DFT results

calcite-type gallium orthoborate was studied in r²SCAN, where its E_f equals -2.3 eV atom⁻¹.
Mg6O7 in P4/mmm, No. 123 was studied in r²SCAN, where its E_f equals -2.6 eV atom⁻¹.
Within r²SCAN, NiLu2Si6 in C2/m, No. 12 is found to have an E_f of -0.6 eV atom⁻¹.
Within r²SCAN, Al4Au8Ca in I4/mmm, No. 139 is found to have an E_f of -0.5 eV atom⁻¹.
Within HSE06, NbTaK2O6 in Pm, No. 6 (spin-paired calculation) is found to have an E_f of -2.7 eV atom⁻¹.
Within r2SCAN+U+rVV10, iron monoxide in P-1, No. 2 is found to have an E_f of -1.5 eV atom⁻¹. Measurements on FeO (Fm-3m) find a formation enthalpy of -272 kJ/mol (powder, tabulated thermochemical value).
Within HSE06, Ba3Cu2ScInO5Te2 in Cmmm is found to have an E_f of -2.1 eV atom⁻¹.
Within r²SCAN, RuSn2Sr4O10 in P2_1/c, No. 14 is found to have an E_f of -2.4 eV atom⁻¹.
Within r²SCAN, Zr2Ir in I4/mcm is found to have an E_f of -0.7 eV atom⁻¹.
Zr3WOs3 in R-3 was studied in r²SCAN, where its E_f equals -0.4 eV atom⁻¹.
AuPt7O15F in P3_1, No. 144 was studied in B3LYP, where its E_f equals -0.4 eV atom⁻¹.
Within r²SCAN, Rh2AgO4 in P2/m, No. 10 is found to have an E_f of -0.7 eV atom⁻¹.
Within r²SCAN, Mg6BeB14O26F4 in F23 is found to have an E_f of -2.8 eV atom⁻¹.
Within r²SCAN, 2H-YCuO2 in P63/mmc is found to have an E_f of -2.6 eV atom⁻¹.
Within r²SCAN, Sn2Rh2I in I4/mmm, No. 139 is found to have an E_f of 0.0 eV atom⁻¹.
Within r²SCAN, Bi10As14O35 in P1, No. 1 is found to have an E_f of -1.3 eV atom⁻¹.
Within r2SCAN+rVV10, In2Sr3Ge3O12 garnet is found to have an E_f of -2.4 eV atom⁻¹.
ZrP2Se6 in R3 was studied in optB86b-vdW, where its E_f equals -0.5 eV atom⁻¹.
Within r2SCAN+rVV10, BeBaO2 in Cmce, No. 64 is found to have an E_f of -3.0 eV atom⁻¹.
ZnCuLiGeS4 in Pc, No. 7 was studied in HSE06, where its E_f equals -0.8 eV atom⁻¹.
Within PBE0, GdY2Sc2ZrO8(O2)2 in Cm is found to have an E_f of -3.0 eV atom⁻¹.
Within r²SCAN, TcSn15Zr7SbO48 in P1, No. 1 is found to have an E_f of -2.3 eV atom⁻¹.
Within r²SCAN, Co27Mn26Lu in Pm-3m, No. 221 is found to have an E_f of -0.1 eV atom⁻¹.
Within r2SCAN+rVV10, Mo2V2O11 in C2/m, No. 12 is found to have an E_f of -2.3 eV atom⁻¹.